Computed values

PBE gives Al$_2$LuO$_6$Y (#225) a volume per atom of 10.0 A^3/atom. PBEsol predicts that NaNbS$_2$ (#194) has a volume per atom of 17.5 A^3/atom. As measured, it has a volume of 17.81 Å³/atom (diffraction). revPBE predicts that N$_8$Sc$_7$Y (#10) has a volume per atom of 12.1 A^3/atom. PBE predicts that ordered CdS$_{0.25}$Se$_{0.5}$Te$_{0.25}$ (#156) (-1% equibiaxial strain in (0001)) has a volume per atom of 29.8 A^3/atom. PBE predicts that LiNa$_5$S$_6$ (#38) (at 2 gigapascals) has a volume per atom of 20.6 A^3/atom. r2SCAN predicts that K3NbO8 (I-42m) has a volume per atom of 15.0 A^3/atom. PBE+D3 gives AsBGaSb (#160) a volume per atom of 20.9 A^3/atom. PET-OMat-S (machine-learned potential) gives CoPd (R-3m) (+0.75% uniaxial strain along [0001]) a volume per atom of 13.4 A^3/atom. LDA gives WMoTe4 (P-6m2) (-0.5% biaxial strain in the (0001) plane) a volume per atom of 23.6 A^3/atom. PBE gives GaInO$_3$ (#8) (-3% equibiaxial strain in (100)) a volume per atom of 12.4 A^3/atom. When unstrained GaInO3 (P63/mmc) is measured, the volume is 11.42 Å³/atom (diffraction). PET-MAD-S 1.6 (machine-learned potential) predicts that C$_3$N$_5$Nb$_6$Zr$_2$ (#156) (+1.5% equibiaxial strain in (0001)) has a volume per atom of 12.0 A^3/atom. PBE gives MnN (#119) (+0.75% equibiaxial strain in (001)) a volume per atom of 10.0 A^3/atom. PBEsol+D3 gives Cd$_4$S$_5$TeZn$_2$ (#156) (at 2 gigapascals) a volume per atom of 23.2 A^3/atom. MACE-MPA-0 (machine-learned potential) predicts that quartz-type BO$_4$P (+1% equibiaxial strain in (0001)) has a volume per atom of 10.2 A^3/atom. Experimentally, unstrained BO4P (P3121) has a volume of 9.48 Å³/atom (diffraction). PBEsol gives AlCNi3 (Pm-3m) (+4.5% uniaxial strain along [110]) a volume per atom of 10.5 A^3/atom. PET-MAD-S 1.6 (machine-learned potential) gives orthorhombic P$_2$W (+1.2% equibiaxial strain in (001)) a volume per atom of 15.1 A^3/atom. Measurements on unstrained P2W (Cmc21) find a volume of 14.64 Å³/atom (diffraction).